DFT results

SevenNet-0 (machine-learned potential) run on Zn4ScAlO7 (P63/mmc) finished: volume = 11.8 Å³ per atom
HSE03 run on fct PtCo, ε_biax = -0.75% in the (001) plane finished: volume = 14.1 Å³ per atom; vs experiment: unstrained PtCo (P4/mmm): volume = 13.34 Å³/atom (diffraction)
SG4 run on monoclinic CdPb3SSe3 (Cm, #8) finished: formation energy = -0.49 eV per atom
SCAN+rVV10 run on cubic BiVO3 (Pm-3m, #221) (remark: not the ground state) finished: magnetic moment = 0.36 μB per atom
DFT-PBEsol run on orthorhombic FeCu5 (Cmmm, #65) finished: bulk modulus = 168 GPa
TASK run on tetragonal plutonium diselenide (P4/nmm, #129) finished: density of states within about 0.2 eV of the Fermi level = 0.906 states/eV per atom, spin polarisation near the Fermi level = 86.34 %, largest spin moment on one atom = 5.177 μB
DFT (LDA) run on triclinic C16H11IO (P1, #1) finished: hole mass (harmonic mean over directions) = 2.201 m_e
PBEsol+DMFT run on monoclinic TiCsSe2 (C2/c, #15) finished: largest lasting moment of a d shell in the paramagnet = 0.712 μB, largest instantaneous moment of a d shell = 1.577 μB, mass enhancement of the quasiparticles = 2.264
N12 run on K2ZrTaS6 (Fm-3m) finished: formation energy = -1.00 eV per atom
r2SCAN+D3(BJ) run on rhombohedral ordered WS1.5Se0.5 (R3m, #160), (0001) in-plane biaxial strain of -3.6%, no out-of-plane cell relaxation finished: mean distance to the nearest neighbour = 2.402 Å, shortest distance from Se to its first shell of neighbours = 2.497 Å, longest distance from Se to its first shell of neighbours = 2.498 Å
DFT-PBEsol run on Ca2AgSbS4 (Cmmm) finished: energy relative to the P2/m order = -74.87 meV/atom
DFT-HSE06 run on tetragonal AlGaCu2S4 (I-4, #82), -1.5% strain applied along the [110] axis (remark: doubtful: the cell may not be fully relaxed) finished: uniaxial stress, positive in tension = -1.933 GPa
DFT-r2SCAN run on orthorhombic CuNiCoZr (Pmmm, #47), constrained to the TiCoNiCu lattice finished: density of states within about 0.2 eV of the Fermi level = 0.174 states/eV per atom, mean Fermi velocity = 4.121 10⁵ m/s, shear modulus (Hill average) = 117.2 GPa, Young's modulus (Hill average) = 309.8 GPa, largest spin moment on one atom = 0.000 μB, Poisson's ratio (Hill average) = 0.321
DFT-r2SCAN run on MgCd2Zn2O5 (Cc) (remark: doubtful) finished: hole mass (harmonic mean over directions) = 0.557 m_e
vdW-DF3-opt1 run on orthorhombic Ir2VTa3 (Fmm2, #42) finished: density of states within about 0.2 eV of the Fermi level = 0.922 states/eV per atom
DFT-r2SCAN run on orthorhombic Ni14CoMn (Amm2, #38) finished: magnetic moment = 0.98 μB per atom